First-principles data

compound	symmetry	measured	method	result
Cs2ThCl6	P-3m1	-	r2SCAN+rVV10	net magnetization 0.00 μB/atom
BaSr2SnSe4	P4/mmm	-	r2SCAN	net magnetization 0.00 μB/atom
LaTaON2	I2_12_12_1	-	r2SCAN+rVV10	net magnetization 0.00 μB/atom
SmOBr	P4/nmm	volume 20.50 Å³/atom (diffraction)	optB86b-vdW	atomic volume 20.4 Å3/atom